Computed values

Q: What does r2SCAN give for AlB2-type TaB$_2$?
A: The Debye temperature Θ$_D$ from the average sound velocity is 650.0 K.
As measured, it has a Debye temperature of 545 K.

Task: estimate the PBE result for AlB2-type MgB$_2$ (P6/mmm) (ε_[0001] = -0.8%, uniaxial).
Answer: DOS near E$_F$ (about ±0.2 eV) 0.234 states/eV per atom, Fermi velocity averaged over the Fermi surface 8.383 10⁵ m/s, intraband plasma frequency ω$_p$ (isotropic average) 7.064 eV, ab-plane unscreened plasma frequency 7.124 eV, c-axis unscreened plasma energy 6.942 eV and directionally averaged resistivity–mean free path product 9.075 10⁻¹⁶ Ω m²
When MgB2 (P6/mmm) is measured, the plasma energy is 6.3 eV (roughly, along c, from the spectral weight below 1.7 eV, at room temperature, by ellipsometry and reflectivity, on a single crystal). When unstrained MgB2 (P6/mmm) is measured, the plasma energy is 6.3 eV (in the basal plane, 295 K, ellipsometry and reflectivity).